DFT results

We ran PBEsol on AlCoCu<sub>2</sub> (No. 156) and found that its resistivity times mean free path, ρλ (mean over directions) is 9.180 10⁻¹⁶ Ω m², its resistivity times mean free path, ρλ (in the basal plane) is 8.582 10⁻¹⁶ Ω m² and its resistivity times mean free path, ρλ (along c) is 10.67 10⁻¹⁶ Ω m².
When Cu<sub>5</sub>Sn<sub>2</sub>Te<sub>7</sub> (No. 5) is calculated with PBEsol, the shortest distance from Cu to its first shell of neighbours is 2.528 Å and the longest distance from Cu to its first shell of neighbours is 2.541 Å.
We ran PBE on B1 NaI and found that its calculated band gap is 3.59 eV. When it is measured, the band gap is 5.9 eV (at an uncertain temperature).
When SiO<sub>2</sub> (No. 180) (-0.5% [0001] uniaxial strain) is calculated with WC, the volume is 13.7 Å³/atom. Measurements on unstrained SiO2 (P6222) find a volume of 13.23 Å³/atom (diffraction).
We ran PBE on CoB<sub>12</sub>C<sub>2</sub> (No. 166) and found that its net magnetic moment is 0.12 μB/atom.
We ran r2SCAN on ordered Nb<sub>0.25</sub>Ta<sub>0.75</sub> (No. 65) and found that its density of states within about 0.2 eV of the Fermi level is 1.371 states/eV per atom and its mean Fermi velocity is 4.614 10⁵ m/s.
When InHfBaSi<sub>2</sub> (No. 65) (pressurized to 1 GPa) is calculated with PBE, the density of states within about 0.2 eV of the Fermi level is 0.392 states/eV per atom.
When CoCuAl2 (Cmme) is calculated with PBE, the longest distance from Co to its first shell of neighbours is 3.076 Å.
When a sheet of Cd2SSe is calculated with r2SCAN, the hole mass (harmonic mean over directions) is 0.265 m_e.
We ran PBE on GeSi<sub>5</sub>C<sub>6</sub> (No. 157) ((10-10)-plane biaxial strain: -0.5%) and found that its volume is 10.7 Å³/atom.
We ran PBEsol on AlCo<sub>8</sub>Ta<sub>3</sub> (No. 12) and found that its calculated band gap is 0.00 eV.
We ran HSEsol on CoKF<sub>3</sub> (No. 123) (-1% [100] uniaxial strain) and found that its net magnetic moment is 0.00 μB/atom.
When HgCdAsF (No. 187) is calculated with revTPSS, the density of states within about 0.2 eV of the Fermi level is 0.148 states/eV per atom.
When monoclinic SnK<sub>2</sub>Br<sub>6</sub> is calculated with PBE, the energy relative to the Fm-3m structure is -18.34 meV/atom.
When ordered AlAs<sub>0.5</sub>Sb<sub>0.5</sub> (No. 160) is calculated with PET-MAD-S 1.6 (machine-learned potential), the bulk modulus is 58 GPa.
When Cd2ZnS3 (I-4m2) (+1% uniaxial strain along [100]) is calculated with r2SCAN, the volume is 23.4 Å³/atom.